With r2SCAN, we obtain for NbReB$_2$ [Amm2] a mean atomic volume of 11 Å³/atom.

Calculations on Tl$_2$Ba$_2$O$_3$ [I2$_1$3] with r2SCAN yield a mean atomic volume of 21 Å³/atom.

Experiment gives RbTaO3 (C2/m) a volume of 16.53 Å³/atom (diffraction). Calculations on rubidium tantalate (RbTaO$_3$) [R3m] with PBEsol yield a mean atomic volume of 13 Å³/atom.

With r2SCAN, we obtain for Li5BCH2 [P-6m2] a mean atomic volume of 10 Å³/atom.